DFT results

| Crystal | Symmetry | observed | Theory | Remark | Result |
|---|---|---|---|---|---|
| tetragonal Ba2Ti5O9 | P4/mmm, #123 | - | DFT (r2SCAN) | - | total magnetic moment per atom 0.00 μB per atom |
| tetragonal FeCoGa2 | P4/mmm, #123 | - | DFT (r2SCAN) | the magnetic order is undecided | max. atomic moment 2.37 μB; volume magnetization μ_0M 0.00 T; unsigned degree of spin polarisation at E_F 0.00 %; ferromagnetic stabilization energy relative to the lowest competing magnetic order -1 meV per magnetic atom |
| tetragonal Y2Zn2Se5 | P4_2/nmc, #137 | - | r2SCAN+rVV10 | - | volume 24.0 Å^3/atom |
| tetragonal Mn3InAl5 | P4/nmm, #129 | - | DFT (r2SCAN) | - | decomposition energy (negative if stable) 44 meV atom⁻¹; E_coh 3.55 eV/atom; density of states at the Fermi energy 0.37 per eV per atom |
| monoclinic Sr3AlWN5 | P2_1/c, #14 | - | DFT (r2SCAN) | - | calculated smallest direct gap 2.91 eV |
| orthorhombic Cr6Co3NiSi2C2 | Ima2, #46 | - | DFT (r2SCAN) | - | K_0 226 GPa |
| monoclinic CuZnCoFeS4 | P2_1, #4 | - | r2SCAN+rVV10 | - | volume 18.3 Å^3/atom |
| rhombohedral Mo3N2 | R-3m, #166 | - | DFT (r2SCAN) | - | K_0 339 GPa |
| triclinic Al2MoO5 | P-1, #2 | - | DFT (r2SCAN) | - | ΔH_f -2.77 eV/atom |
| trigonal Ca3NiSi6 | P-3m1, #164 | - | DFT-PBEsol | - | density ρ 2.89 g/cm³; decomposition energy (negative if stable) 24 meV atom⁻¹; density of states at the Fermi energy 0.28 per eV per atom |
| rhombohedral CuOsO3 | R-3c, #167 | - | r2SCAN+U | - | calculated smallest direct gap 0.30 eV |
| Ag2Ta2Se5 | R-3m | - | r2SCAN+rVV10 | - | volume 20.8 Å^3/atom |
| Na2TcPb | F-43m | - | DFT (r2SCAN) | - | density ρ 6.41 g/cm³; decomposition energy (negative if stable) 634 meV atom⁻¹; E_coh 2.36 eV/atom; density of states at the Fermi energy 0.05 per eV per atom |
| orthorhombic Cu2TiO4 | Imma, #74 | - | DFT (r2SCAN) | - | density ρ 5.41 g/cm³; decomposition energy (negative if stable) 117 meV atom⁻¹; E_coh 5.15 eV/atom; density of states at the Fermi energy 0.22 per eV per atom |
| orthorhombic BiVO4 | C222_1, #20 | - | DFT (r2SCAN) | - | modulus of elasticity in shear 27 GPa; elastic modulus (E) 67 GPa |
| orthorhombic Rh2Al2Bi | Pmma, #51 | - | r2SCAN+rVV10 | - | density ρ 9.14 g/cm³; decomposition energy (negative if stable) 51 meV atom⁻¹; E_coh 5.21 eV/atom; density of states at the Fermi energy 0.36 per eV per atom |
| InNbF8 | Cmmm | - | r2SCAN+rVV10 | - | calculated smallest direct gap 3.74 eV |
| K2Na4Co2O5 | P42/mnm | volume 15.95 Å³/atom (diffraction) | r2SCAN+U | - | volume 15.7 Å^3/atom |
| Sc2Nb3V2Mn8 | I-4 | - | DFT (r2SCAN) | - | max. atomic moment 3.07 μB; volume magnetization μ_0M 0.00 T; unsigned degree of spin polarisation at E_F 0.00 % |
| orthorhombic CuBSeS | I2_12_12_1, #24 | - | DFT (r2SCAN) | - | volume 15.4 Å^3/atom |
| YMnO2(BO3) | Pmmn | - | r2SCAN+U | - | ΔH_f -2.62 eV/atom |
| SrMn3HfN5 | P4/nmm | - | DFT (r2SCAN) | - | total magnetic moment per atom 0.30 μB per atom |
| orthorhombic YSn | Cmcm, #63 | - | DFT (r2SCAN) | - | total magnetic moment per atom 0.00 μB per atom |
| hexagonal BaZrSe3 | P63/mmc | - | r2SCANh | - | total magnetic moment per atom 0.00 μB per atom |
| hexagonal Sc2Nb3VN6 | P6_3/mcm, #193 | - | DFT-PBEsol | - | volume 10.3 Å^3/atom |
| triclinic Sr2MgO2(SO4) | P-1, #2 | - | DFT (r2SCAN) | - | ΔH_f -2.50 eV/atom |
| Co3NiIn6 | Cm | - | DFT (r2SCAN) | - | K_0 90 GPa |
| trigonal Ge2TaSe4 | P3, #143 | - | r2SCAN+rVV10 | - | volume 23.9 Å^3/atom |
| trigonal Cr2NbN2 | P-3, #147 | - | r2SCAN+rVV10 | - | max. atomic moment 1.94 μB; volume magnetization μ_0M 0.00 T; unsigned degree of spin polarisation at E_F 0.00 % |
| ZrCoNi2P | F-43m | - | r2SCAN+rVV10 | - | density ρ 8.07 g/cm³; decomposition energy (negative if stable) 148 meV atom⁻¹; E_coh 5.50 eV/atom; density of states at the Fermi energy 0.54 per eV per atom |
| monoclinic Na4Ni3AuF12 | P2_1/c, #14 | - | DFT (r2SCAN) | - | ΔH_f -2.34 eV/atom |
| monoclinic Cu8Cr4Ge3O16 | P2/m, #10 | - | r2SCAN+U | - | modulus of elasticity in shear 56 GPa; elastic modulus (E) 150 GPa |